Computed values

Rb₂BaTa₂O₇ (No. 139) was studied in r2SCAN, where its cell volume per atom equals 15.4 Å³/atom.
Within r2SCAN, LaCoN₃ (No. 12) is found to have a cell volume per atom of 15.7 Å³/atom.
Within HSE06, NaNiO₂ (No. 15) is found to have a cell volume per atom of 9.7 Å³/atom. In the lab, NaNiO2 (C2/m) shows a volume of 9.98 Å³/atom (diffraction).
YNi₂Br₆ (No. 162) was studied in r²SCAN+rVV10, where its cell volume per atom equals 26.2 Å³/atom.
Pb₃Nb₄O₁₃ (No. 160) was studied in r2SCAN, where its cell volume per atom equals 15.0 Å³/atom.
V₃Pd₂H₃ (No. 139) was studied in r2SCAN, where its cell volume per atom equals 9.5 Å³/atom.
Ca₂MgC₆ (No. 64) was studied in r2SCAN, where its cell volume per atom equals 14.7 Å³/atom.
Within r²SCAN+rVV10, Rb₄RaU₃O₁₂ (No. 8) (no spin) is found to have a cell volume per atom of 19.3 Å³/atom.
Within r²SCAN+rVV10, NbI₂Cl (No. 12) is found to have a cell volume per atom of 31.0 Å³/atom.
Within r²SCAN+D4, Cl₂O (No. 141) is found to have a cell volume per atom of 21.7 Å³/atom.
Within vdW-DF3-opt2, Sr₂PbCdCl₈ (No. 166) is found to have a cell volume per atom of 28.6 Å³/atom.
RhSeI (No. 156) was studied in r²SCAN+D4, where its cell volume per atom equals 24.7 Å³/atom.
CaFe2O2Se2 (P21/c) was studied in r2SCAN, where its cell volume per atom equals 19.5 Å³/atom.
Within r²SCAN+rVV10, RbScF₄ (No. 63) is found to have a cell volume per atom of 17.4 Å³/atom.
Within PBE, CaFeN₂ (No. 122) is found to have a cell volume per atom of 12.4 Å³/atom.
LiCrSi₂O₆ (No. 15) was studied in r²SCAN+U, where its cell volume per atom equals 10.2 Å³/atom. In experiments on it, the volume is 10.15 Å³/atom (335 K, diffraction).